DFT results

When ZrHfSrBaO6 (space group No. 216) is calculated with GGA-PBEsol, the lattice parameter a is 8.288 Å, the crystal density is 6.890 g/cm^3 and the mean nearest-neighbour (NN) spacing is 2.240 Å.
We ran GGA-PBE on InSc2YN4 (space group No. 99) and found that its lattice parameter a is 3.302 Å, its lattice parameter c is 9.393 Å, its crystal density is 5.670 g/cm^3, its mean nearest-neighbour (NN) spacing is 2.243 Å, its shortest Y–neighbor distance in the first coordination shell is 2.341 Å and its distance from Y to its farthest first-shell neighbor is 2.449 Å.
We ran GGA-PBEsol on SnGeO4 (space group No. 31) and found that its lattice parameter a is 3.066 Å, its length of lattice vector b is 9.233 Å, its lattice parameter c is 4.575 Å, its crystal density is 6.548 g/cm^3 and its mean nearest-neighbour (NN) spacing is 1.941 Å.
When Be3HgCdSe5 (space group No. 44) is calculated with GGA-PBE, the lattice parameter a is 3.873 Å, the length of lattice vector b is 3.874 Å, the lattice parameter c is 29.09 Å, the crystal density is 5.592 g/cm^3, the mean nearest-neighbour (NN) spacing is 2.355 Å and the shortest Hg–neighbor distance in the first coordination shell is 2.669 Å.
When hexagonal MgB2 is calculated with GGA-PBE, the lattice parameter a is 3.071 Å, the lattice parameter c is 3.529 Å, the crystal density is 2.646 g/cm^3 and the mean nearest-neighbour (NN) spacing is 2.016 Å. Measurements on it find a = 3.086, c = 3.521 Å (hexagonal) and a density of 2.57 g/cm³ (hexagonal, 298 K).
When M'-type TaYO4 (-1.5% (001) biaxial strain) is calculated with GGA-PBEsol, the lattice parameter a is 5.028 Å, the length of lattice vector b is 5.341 Å, the lattice parameter c is 5.339 Å, the crystal density is 7.783 g/cm^3, the mean nearest-neighbour (NN) spacing is 1.973 Å and the shortest Ta–neighbor distance in the first coordination shell is 1.869 Å. In experiments on TaYO4 (M' monoclinic, P2/c), the density is 7.55 g/cm³ (lightly doped phosphor). In experiments on TaYO4 (P2/c), a = 5.108 Å (powder XRD, on the paper's own axes).
When Co2GeSi (space group No. 4) (uniaxially strained by +4.5% along [100]) is calculated with GGA-PBE, the lattice parameter a is 4.740 Å, the length of lattice vector b is 4.477 Å, the lattice parameter c is 4.495 Å, the crystal density is 7.612 g/cm^3, the mean nearest-neighbour (NN) spacing is 2.335 Å and the shortest Co–neighbor distance in the first coordination shell is 2.313 Å.
We ran LDA on marcasite FeS2 (space group Pnnm) (+2% biaxial strain in the (001) plane) and found that its lattice parameter a is 4.435 Å, its length of lattice vector b is 5.415 Å, its lattice parameter c is 3.292 Å, its crystal density is 5.040 g/cm^3, its mean nearest-neighbour (NN) spacing is 2.207 Å and its shortest Fe–neighbor distance in the first coordination shell is 2.207 Å. In the lab, FeS2 (Pnnm) shows a = 4.445, b = 5.425, c = 3.386 Å (diffraction, on the paper's own axes). In the lab, unstrained FeS2 (marcasite, Pnnm) shows a density of 4.8 g/cm³.
We ran GGA-PBE on Al2Sc4GaN7 (space group No. 107) (+0.75% (110) biaxial strain) and found that its lattice parameter a is 3.133 Å, its lattice parameter c is 30.41 Å, its crystal density is 4.470 g/cm^3, its mean nearest-neighbour (NN) spacing is 2.088 Å, its shortest N–neighbor distance in the first coordination shell is 1.975 Å and its distance from N to its farthest first-shell neighbor is 2.387 Å.
When GeSi2O6 (space group No. 5) (uniaxially strained by -0.8% along [001]) is calculated with GGA-PBE, the lattice parameter a is 8.828 Å, the length of lattice vector b is 5.011 Å, the lattice parameter c is 5.531 Å, the crystal density is 3.051 g/cm^3, the mean nearest-neighbour (NN) spacing is 1.644 Å and the strain averaged over the two transverse directions is 0.177 %.
When high quartz (SiO2) (uniaxially strained by +1.5% along [1-100]) is calculated with r²SCAN, the lattice parameter a is 5.117 Å, the lattice parameter c is 5.501 Å, the crystal density is 2.420 g/cm^3, the mean nearest-neighbour (NN) spacing is 1.610 Å, the shortest O–neighbor distance in the first coordination shell is 1.608 Å and the distance from O to its farthest first-shell neighbor is 1.612 Å. Experimentally, unstrained SiO2 (high quartz (hexagonal, called α in source), P6222) has a density of 2.533 g/cm³ (high-temperature form). Experimentally, unstrained SiO2 (β-quartz, P6222) has a = 4.997, c = 5.455 Å (high-temperature phase).
We ran GGA-PBE on TiIn (space group R-3m) and found that its lattice parameter a is 3.099 Å, its lattice parameter c is 14.50 Å, its crystal density is 6.718 g/cm^3, its mean nearest-neighbour (NN) spacing is 3.007 Å and its shortest interatomic distance involving In is 3.007 Å.
When YSiGeNbO8 (space group No. 119) is calculated with LDA, the lattice parameter a is 6.663 Å, the lattice parameter c is 6.024 Å, the crystal density is 5.098 g/cm^3 and the mean nearest-neighbour (NN) spacing is 1.752 Å.
When Pb2ZrTiO6 (space group P4mm) (+0.75% uniaxial strain along [110]) is calculated with GGA-PBE, the lattice parameter a is 5.688 Å, the lattice parameter c is 4.414 Å, the crystal density is 7.551 g/cm^3, the mean nearest-neighbour (NN) spacing is 2.046 Å, the shortest Zr–neighbor distance in the first coordination shell is 1.970 Å and the distance from Zr to its farthest first-shell neighbor is 2.116 Å.
When Ru2GeSi (space group No. 123) (+1% (110) biaxial strain) is calculated with r²SCAN, the lattice parameter a is 2.959 Å, the lattice parameter c is 6.013 Å, the crystal density is 9.556 g/cm^3, the mean nearest-neighbour (NN) spacing is 2.542 Å, the shortest Ru–neighbor distance in the first coordination shell is 2.526 Å and the distance from Ru to its farthest first-shell neighbor is 3.121 Å.
When Co4Hf4Si7 (space group I4/mmm) is calculated with GGA-PBE, the lattice parameter a is 12.86 Å and the lattice parameter c is 5.044 Å. When it is measured, a = 12.73, c = 5.02 Å (Co4Zr4Ge7 type).
We ran GGA-PBEsol on Co4LuB (space group No. 191) (spin-polarized, FM) and found that its lattice parameter a is 4.871 Å, its lattice parameter c is 6.754 Å, its crystal density is 10.09 g/cm^3 and its mean nearest-neighbour (NN) spacing is 2.212 Å. Measurements on Co4LuB (CeCo4B type, P6/mmm) find a = 4.95 Å (298 K).
We ran r²SCAN on Al4PtCoRu2 (space group No. 123) and found that its lattice parameter a is 2.986 Å, its lattice parameter c is 11.69 Å, its crystal density is 8.983 g/cm^3 and its mean nearest-neighbour (NN) spacing is 2.542 Å.
When Ge7Si3 (space group R3m) (-1.6% biaxial strain in the (10-10) plane) is calculated with GGA-PBE, the lattice parameter a is 4.020 Å, the lattice parameter c is 48.28 Å, the crystal density is 4.423 g/cm^3, the mean nearest-neighbour (NN) spacing is 2.410 Å, the shortest Si–neighbor distance in the first coordination shell is 2.340 Å and the distance from Si to its farthest first-shell neighbor is 2.443 Å.
When Mn2ErBaO5 (space group No. 129) is calculated with PBE+U, the lattice parameter a is 5.590 Å and the lattice parameter c is 7.733 Å.
When Zn5SSe4 (space group No. 160) is calculated with GGA-PBEsol, the lattice parameter a is 3.942 Å, the lattice parameter c is 48.29 Å, the crystal density is 5.174 g/cm^3, the mean nearest-neighbour (NN) spacing is 2.399 Å, the shortest S–neighbor distance in the first coordination shell is 2.319 Å and the distance from S to its farthest first-shell neighbor is 2.376 Å.
We ran GGA-PBEsol on Si3Ge2Sn (space group Imm2) (-0.8% uniaxial strain along [100]) and found that its lattice parameter a is 4.031 Å, its length of lattice vector b is 3.998 Å, its lattice parameter c is 17.16 Å, its crystal density is 4.181 g/cm^3, its mean nearest-neighbour (NN) spacing is 2.431 Å and its shortest Si–neighbor distance in the first coordination shell is 2.389 Å.
When CuLuO2 (space group No. 166) (under 1.5 GPa) is calculated with r²SCAN, the lattice parameter a is 3.419 Å, the lattice parameter c is 17.12 Å, the crystal density is 7.778 g/cm^3 and the mean nearest-neighbour (NN) spacing is 1.920 Å.
We ran GGA-PBE on Zr2HfO6 (space group No. 139) (under 1.5 GPa) and found that its lattice parameter a is 3.604 Å, its lattice parameter c is 15.29 Å, its crystal density is 7.642 g/cm^3, its mean nearest-neighbour (NN) spacing is 2.204 Å, its shortest O–neighbor distance in the first coordination shell is 2.200 Å and its distance from O to its farthest first-shell neighbor is 2.211 Å.